Computed values

InAg3AuNi (P-6m2); r2SCAN meta-GGA; electronic density of states near the Fermi level (within about 0.2 eV): 0.400 states/eV per atom
fluorite-type SiO2 (Fm-3m); HSE12; calculated min. direct gap: 4.065 eV [lab value: SiO2 (P42/mnm): optical gap = 8.75 eV (single crystal, 290 K, optical absorption threshold)]